| Formula | Space group | System | Functional | Average volume per atom [Å^3/atom] | experimental value |
|---|---|---|---|---|---|
| Pb<sub>3</sub>ZrHf<sub>2</sub>O<sub>9</sub> | No. 123 | - | PET-MAD-S 1.6 (machine-learned potential) | 14.2 | - |
| GaAlNP | P3m1 | -3% uniaxial strain along [11-20] | DFT (PBE) | 15.7 | - |
| Ta<sub>2</sub>NbW<sub>2</sub>C<sub>5</sub> | No. 12 | - | r2SCAN meta-GGA | 10.9 | - |
| Ca<sub>2</sub>ZrTiO<sub>6</sub> | No. 225 | - | r2SCAN meta-GGA | 12.7 | - |
| Si<sub>6</sub>GeC<sub>5</sub> | No. 157 | +1% biaxial strain in the (0001) plane | DFT (PBE) | 12.2 | - |
| In<sub>2</sub>Ga<sub>4</sub>Sb<sub>3</sub>As<sub>3</sub> | No. 156 | - | DFT (PBE) | 28.9 | - |
| NaAlSi | No. 129 | +0.75% biaxial strain in the (001) plane | DFT-LDA | 20.0 | unstrained NaAlSi (P4/nmm): volume = 21.03 Å³/atom (diffraction) |
| YSbTe4 | P-6m2 | at 1.5 GPa | SevenNet-0 (machine-learned potential) | 33.1 | - |